Calculations on barium iron niobate (P4/mmm) (+3.6% uniaxial deformation along [001]) with r2SCAN (remark: not the ground state) yield an a-axis length of 4.002 Å, a unit cell dimension c of 8.566 Å, a density of 6.286 g/cc, an average nearest-neighbor distance of 2.156 Å, a minimum first-shell distance around Nb of 1.982 Å and a maximum distance from Nb to its first-shell neighbors of 2.001 Å.
With LDA, we obtain for HgPbS2 (R-3m) (pressurized to 4 GPa) an a-axis length of 3.942 Å, a unit cell dimension c of 18.82 Å, a density of 9.283 g/cc, an average nearest-neighbor distance of 2.728 Å, a minimum first-shell distance around Pb of 2.843 Å and a maximum distance from Pb to its first-shell neighbors of 2.843 Å.
With rev-vdW-DF2, we obtain for copper gallium oxide (Cmc21) an a-axis length of 3.225 Å, a cell parameter along the b axis of 5.587 Å, a unit cell dimension c of 10.76 Å, a density of 5.661 g/cc, an average nearest-neighbor distance of 1.908 Å and a minimum first-shell distance around O of 1.834 Å. Experiment gives CuGaO2 (R-3m) a density of 6.034 g/cm³ (X-ray).
Calculations on AlGaInO6Y (R3) with r2SCAN yield an a-axis length of 5.274 Å, a unit cell dimension c of 13.28 Å, a density of 6.175 g/cc, an average nearest-neighbor distance of 1.965 Å, a minimum first-shell distance around In of 2.135 Å and a maximum distance from In to its first-shell neighbors of 2.283 Å.
With PBE, we obtain for a sheet of HfS4Ti an a-axis length of 3.544 Å, a cell parameter along the b axis of 6.132 Å, an average nearest-neighbor distance of 2.470 Å, a thickness excluding van der Waals radii of 2.906 Å, a minimum first-shell distance around Hf of 2.537 Å and a maximum distance from Hf to its first-shell neighbors of 2.539 Å.
With PBE, we obtain for CNZr2 (R-3m) an a-axis length of 3.291 Å, a unit cell dimension c of 16.15 Å, a density of 6.857 g/cc and an average nearest-neighbor distance of 2.324 Å.
Calculations on rhombohedral bismuth selenide ((0001) in-plane biaxial strain of -1%) with PBE+D3(BJ) yield an a-axis length of 4.104 Å, a unit cell dimension c of 28.72 Å, a density of 7.788 g/cc, an average nearest-neighbor distance of 2.897 Å, a minimum first-shell distance around Bi of 2.856 Å and a maximum distance from Bi to its first-shell neighbors of 3.061 Å. Experiment gives unstrained Bi2Se3 (R-3m) a density of 7500 kg/m³. Experiment gives unstrained Bi2Se3 (rhombohedral, R-3m) a = 4.14, c = 28.701 Å (300 K, hexagonal setting, powder XRD).
With PBEsol, we obtain for AlGaInSb3 (P3m1) (-1% uniaxial deformation along [1-100]) an a-axis length of 4.401 Å, a unit cell dimension c of 10.87 Å, a density of 5.213 g/cc, an average nearest-neighbor distance of 2.678 Å, a minimum first-shell distance around Ga of 2.657 Å and a maximum distance from Ga to its first-shell neighbors of 2.686 Å.
Calculations on CuTi (P-6m2) (pressurized to 3 GPa) with r2SCAN yield an a-axis length of 2.666 Å, a unit cell dimension c of 4.502 Å, a density of 6.679 g/cc, an average nearest-neighbor distance of 2.666 Å, a minimum first-shell distance around Ti of 2.666 Å and a maximum distance from Ti to its first-shell neighbors of 2.727 Å. Experimentally, CuTi (amorphous) at ambient pressure has a density of 6.25 g/cm³.
Calculations on O9Pb3TiZr2 (Amm2) ((001) in-plane biaxial strain of -0.5%) with PBE yield an a-axis length of 4.072 Å, a cell parameter along the b axis of 5.790 Å, a unit cell dimension c of 18.01 Å, a density of 7.790 g/cc, an average nearest-neighbor distance of 2.062 Å and a minimum first-shell distance around Zr of 1.993 Å.
With PBE, we obtain for ScSi2V (Pmma) (pressurized to 2.5 GPa) an a-axis length of 4.132 Å, a cell parameter along the b axis of 7.042 Å, a unit cell dimension c of 4.114 Å, a density of 4.219 g/cc, an average nearest-neighbor distance of 2.588 Å and a minimum first-shell distance around V of 2.537 Å.
With PBE+D3(BJ), we obtain for CdCl2 (R-3m) (+2% biaxial strain in the (0001) plane) an a-axis length of 3.934 Å, a unit cell dimension c of 17.22 Å, a density of 3.957 g/cc, an average nearest-neighbor distance of 2.668 Å, a minimum first-shell distance around Cd of 2.668 Å and a maximum distance from Cd to its first-shell neighbors of 2.668 Å. Experiment gives unstrained CdCl2 (CdCl2 type, R-3m) a = 3.854 Å. Experiment gives unstrained CdCl2 (rhombohedral, R-3m) a density of 4.08 g/cm³ (298 K).
Calculations on rock-salt titanium nitride (Fm-3m) with LDA yield an a-axis length of 4.177 Å, a density of 5.639 g/cc, an average nearest-neighbor distance of 2.089 Å, a minimum first-shell distance around N of 2.089 Å and a maximum distance from N to its first-shell neighbors of 2.089 Å. When it is measured, a = 4.234 Å (rock salt (B1), powder, X-ray diffraction) and the density is 5.29 g/cm³.
Calculations on SiO2 (Cmce) with PBEsol yield an a-axis length of 9.101 Å, a cell parameter along the b axis of 10.20 Å, a unit cell dimension c of 8.997 Å, a density of 1.911 g/cc, an average nearest-neighbor distance of 1.612 Å and a minimum first-shell distance around O of 1.609 Å. As measured, SiO2 (α) has a density of 2.6 g/cm³.
Calculations on EuNb2O7Rb2 (I4/mmm) with PBE+U yield an a-axis length of 4.067 Å and a unit cell dimension c of 22.83 Å.
With PBE, we obtain for GeNi2Si (Pmm2) an a-axis length of 3.185 Å, a cell parameter along the b axis of 3.284 Å, a unit cell dimension c of 4.804 Å, a density of 7.207 g/cc, an average nearest-neighbor distance of 2.368 Å and a minimum first-shell distance around Si of 2.337 Å.
Calculations on Si2Sn3 (Cm) ((001) in-plane biaxial strain of -2%) with r2SCAN yield an a-axis length of 13.98 Å, a cell parameter along the b axis of 4.240 Å, a unit cell dimension c of 10.59 Å, a density of 4.931 g/cc, an average nearest-neighbor distance of 2.511 Å and a minimum first-shell distance around Sn of 2.550 Å.
With PBE, we obtain for MgZn2O3 (Imm2) (+2% biaxial strain in the (001) plane) an a-axis length of 3.343 Å, a cell parameter along the b axis of 9.995 Å, a unit cell dimension c of 4.458 Å, a density of 4.527 g/cc, an average nearest-neighbor distance of 1.998 Å and a minimum first-shell distance around Mg of 1.988 Å.
Calculations on O5TaV (Cmcm) with r2SCAN yield an a-axis length of 7.005 Å, a cell parameter along the b axis of 8.953 Å, a unit cell dimension c of 7.081 Å, a density of 4.665 g/cc, an average nearest-neighbor distance of 1.810 Å and a minimum first-shell distance around O of 1.760 Å.
Calculations on Ag4ClI3 (P3m1) with PBE+D3(BJ) yield an a-axis length of 4.401 Å, a unit cell dimension c of 13.99 Å, a density of 5.997 g/cc, an average nearest-neighbor distance of 2.782 Å, a minimum first-shell distance around I of 2.817 Å and a maximum distance from I to its first-shell neighbors of 2.933 Å.
With PBE, we obtain for Hf3W3Ga2 (R32) (+1.5% biaxial strain in the (0001) plane) an a-axis length of 7.537 Å, a unit cell dimension c of 8.828 Å, a density of 14.07 g/cc, an average nearest-neighbor distance of 2.694 Å, a minimum first-shell distance around Ga of 2.883 Å and a maximum distance from Ga to its first-shell neighbors of 3.028 Å.
With PBE, we obtain for O9SnSr3Ti2 (P4/mmm) ((001) in-plane biaxial strain of +4.5%) an a-axis length of 4.186 Å, a unit cell dimension c of 11.70 Å, a density of 5.033 g/cc, an average nearest-neighbor distance of 2.171 Å, a minimum first-shell distance around Sn of 2.042 Å and a maximum distance from Sn to its first-shell neighbors of 2.093 Å.
With r2SCAN, we obtain for C3Hf2NZr2 (R-3m) an a-axis length of 3.287 Å, a unit cell dimension c of 32.20 Å, a density of 9.744 g/cc, an average nearest-neighbor distance of 2.289 Å, a minimum first-shell distance around N of 2.338 Å and a maximum distance from N to its first-shell neighbors of 2.338 Å.
Calculations on MgO6PtSr3 (R-3c) with PBE yield an a-axis length of 9.729 Å, a unit cell dimension c of 11.23 Å, a density of 6.257 g/cc, an average nearest-neighbor distance of 2.182 Å, a minimum first-shell distance around Sr of 2.489 Å and a maximum distance from Sr to its first-shell neighbors of 2.754 Å. In experiments on MgO6PtSr3 (R-3c), a = 9.648, c = 11.117 Å (K4CdCl6 type, powder, X-ray Rietveld refinement).